DFT results

According to MACE-MPA-0 (machine-learned potential), O$_7$SSc$_4$Sr$_2$ [C2/m, no. 12] has an atomic volume of 14 Å³/atom.
According to HSE06, Sn4MgZnO6 [Pm] has an atomic volume of 20 Å³/atom.
According to r²SCAN, FeSO4 [Pmn21] (remark: not the ground state) has an atomic volume of 11 Å³/atom. As measured, FeSO4 (Pnma) has a volume of 11.81 Å³/atom (293 K, diffraction).
According to PET-OMat-S (machine-learned potential), As$_2$KRh$_2$ [I4/mmm, no. 139] has an atomic volume of 22 Å³/atom.
According to PBEsol, BaLaCuS3 [P21/m] has an atomic volume of 25 Å³/atom.
At the PBEsol level, I$_4$In$_2$RbTl [P2/m, no. 10] shows an atomic volume of 42 Å³/atom.
At the r²SCAN level, AsCuNaRb [P2$_1$/m, no. 11] shows an atomic volume of 28 Å³/atom.
At the HISS level, AuBa$_2$ClO$_2$ [R$\bar{3}$m, no. 166] shows an atomic volume of 26 Å³/atom.